Ti-Nb-Co-Al compound Ti3NbCo8Al4 in Pm-3m by PBEsol -> theoretical band gap 0.00 eV
scandium tin nitride Sc6Sn2N in Fm-3m, (111) face, slab thickness = 20.5 Å by HSE06 -> theoretical band gap 0.00 eV
PtTe2 in C2/m, sheet, 3 layers by rVV10 -> theoretical band gap 0.00 eV [measured: PtTe2 (layered 1T, P-3m1): band gap = 0.5 eV (monolayer, scanning tunneling spectroscopy)]
cesium rubidium gold oxide Cs3RbAu4O4 in Imm2 by TASK -> theoretical band gap 2.41 eV
niobium rhenium sulfide NbReS4 in P-1, nanosheet, 2L by HSEsol (remark: doubtful) -> theoretical band gap 0.29 eV [measured: NbReS4 (alloy, P-6m2): optical gap = 1.03 eV (1 layer, FTIR absorption onset)]
HfSn2S2Se4 in C2/m, nanosheet, 1-layer slab by HISS+SOC -> theoretical band gap 1.36 eV
MgSnO2 in Ama2 by r2SCAN -> theoretical band gap 2.53 eV
Na3AgAl2B2S8 in C2 by HSE06 -> theoretical band gap 3.77 eV
indium chromium oxide InCrO3 in Pnma by HISS (remark: not the ground state) -> theoretical band gap 4.05 eV
InGa4BP6 in Cm by PBEsol -> theoretical band gap 0.53 eV
Mn-Fe-Co compound MnFe2Co in P-6m2, (11-20) face, slab thickness = 6.1 Å by PBEsol (remark: doubtful) -> theoretical band gap 0.00 eV
MgHfO3 in R-3, (10-11) surface, 13.1 Å film by HSE06 -> theoretical band gap 5.25 eV
strontium mercury oxide SrHgO2 in R-3m, (11-20) face, slab thickness = 11.5 Å by BLYP -> theoretical band gap 2.08 eV
BaCaTe2 in R-3m by r²SCAN+rVV10 -> theoretical band gap 1.82 eV
Ag2BiSbSe4 in Imma, (110) face, slab thickness = 8.6 Å by HSE12s -> theoretical band gap 0.75 eV
L12 FePd3 by HSE06 -> theoretical band gap 0.00 eV [measured: band gap = 0 eV (a metal, no gap)]